DFT-PBEsol gives Gd₃ScC (Pm3̄m) (fixed Gd₃ScO cell) a density of states within about 0.2 eV of the Fermi level of 1.519 states/eV per atom, a spin polarisation near the Fermi level of 3.70 % and a largest spin moment on one atom of 6.973 μB.
HSEsol gives Cd₂Zn₄SeTe₅ (P3m1) a calculated smallest direct gap of 1.080 eV.
DFT-PBEsol predicts that HfGeO₄ (P2₁2₁2) has a mean electron mass of 0.42 m_e.
GFN1-xTB (tight binding) gives Sn3Si5 (R3m) a volume of 25.2 Å³/atom.
DFT (r2SCAN) predicts that CuPbBi (F4̄3m) has an energy of formation of 0.12 eV/atom.
revTPSS predicts that RuPt₇ (Fm3̄m) has a volume of 14.8 Å³/atom.
DFT-PBEsol predicts that IrSnTe (P2₁/c) (remark: without LO-TO splitting) has a top optical phonon of 225 cm-1.
DFT-PBEsol gives BeGeN₂ (I4̄2d) (remark: without LO-TO splitting) a top optical phonon of 761 cm-1.
DFT-PBEsol predicts that Sr₂CaSSe₂ (C2/c) has a longitudinal speed of sound in a polycrystal of 4.742 km/s, a transverse speed of sound in a polycrystal of 2.797 km/s and an elastic Debye temperature of 306.8 K.
HISS gives Mg₂AgAlSe₄ (I4̄2m) a lowest optical phonon at the zone centre (negative if imaginary) of 52.60 cm⁻¹.
DFT (LDA) predicts that InGaO3 (R3c) has a calculated band gap of 1.64 eV. In experiments on InGaO3 (β-Ga2O3 type, C2/m), the band gap is 3.3 eV (approximate).
DFT (r2SCAN) gives W₃ZrTi₂N₆ (P4/mmm) (fixed Hf₃ZrTi₂N₆ cell) a density of states within about 0.4 eV of the Fermi level of 0.570 states/eV per atom.
PBEsol+SOC predicts that Mn2SnS4 (Cmmm) (remark: doubtful: the gap is so narrow that the bands may be crossed or inverted) has a calculated smallest direct gap of 0.580 eV.
GFN1-xTB (tight binding) predicts that B₂NP (P3m1) ((101̄0) in-plane biaxial strain of +1%) has an energy relative to the unstrained cell of 3.134 meV/atom and a mean in-plane stress, positive in tension of 5.477 GPa.
DFT-PBEsol gives wurtzite BN (uniaxial strain ε = +2.4% along [112̄0]) a calculated band gap of 5.01 eV. In experiments on unstrained BN (P63/mmc), the optical gap is 5.96 eV (luminescence excitation).
HSEsol predicts that Pd2Si3 (P63/mmc) has a density of states within about 0.2 eV of the Fermi level of 0.218 states/eV per atom.
DFT (r2SCAN) gives Mg₃Pd₂AuGa₃ (P6̄2m) a lattice constant a of 7.353 Å, a lattice constant c of 3.231 Å, a density of 7.595 g/cm³ and a mean distance to the nearest neighbour of 2.683 Å.
PET-OMat-S (machine-learned potential) predicts that ordered Ge₂.₅Si₀.₅N₄ (F4̄3m) has a shear modulus (Hill average) of 171.7 GPa, a Young's modulus (Hill average) of 408.8 GPa, an elastic constant C11 of 377.7 GPa, an elastic constant C12 of 141.4 GPa, an elastic constant C44 of 220.5 GPa and a Poisson's ratio (Hill average) of 0.191.
DFT (r2SCAN) predicts that AgNi2AlO4 (I-42m) (-1.2% biaxial strain in the (110) plane) has a lowest optical phonon at the zone centre (negative if imaginary) of 66.60 cm⁻¹.
DFT (r2SCAN) gives V5Ni (P2/m) (+1.5% biaxial strain in the (001) plane, other dimensions held) (remark: without LO-TO splitting) a top optical phonon of 292 cm-1.
DFT (r2SCAN) predicts that ordered In₀.₅Al₀.₅N (Pmn2₁) has a longest distance from N to its first shell of neighbours of 2.176 Å.
HSE06+D3 gives SbSBr (C2/m) (remark: without LO-TO splitting) a top optical phonon of 339 cm-1.
HSE06+D3 gives ClF (P2₁/c) (pressure: 1.5 GPa) a longest distance from Cl to its first shell of neighbours of 1.626 Å.
DFT (r2SCAN) predicts that CaInAlCl₅F (P1) has a volume of 26.1 Å³/atom.
r2SCAN+D4 predicts that Sb₄O₄SeS (Pm) has a mean electronic relative permittivity of 5.509 and a long-wavelength refractive index (mean over directions) of 2.347.
N12-SX gives VInAsF₆ (P3) (fixed VInSbF₆ cell) a calculated band gap of 2.56 eV.
PET-OMat-S (machine-learned potential) gives Na₂CaSnSTe₃ (Cm) a shear modulus (Hill average) of 5.35 GPa, a Young's modulus (Hill average) of 14.77 GPa, a Poisson's ratio (Hill average) of 0.380, a longitudinal speed of sound in a polycrystal of 2.869 km/s, a transverse speed of sound in a polycrystal of 1.261 km/s and an elastic Debye temperature of 125.8 K.
PET-OMat-S (machine-learned potential) gives Hf₂GaN (P6₃/mmc) an energy of formation of -1.15 eV/atom.
hybrid DFT (HSE06) gives CsAuF₆ (R3̄) ((101̄0) in-plane biaxial strain of -2%) a calculated smallest direct gap of 4.516 eV.
hybrid DFT (HSE06) predicts that SiN2 (Pa-3) (+1.5% uniaxial strain along [110], other dimensions held) has a calculated smallest direct gap of 7.134 eV.
DFT-PBEsol gives SrHfO₃ (Cmcm) (fixed SrPtO₃ cell) a static permittivity of 22.3. Experiment gives unstrained SrHfO3 (Pnma) a static permittivity of 19 (approximate value).
DFT-PBEsol gives BaPbF₆ (R3̄m) (fixed BaMoF₆ cell) a calculated band gap of 3.20 eV.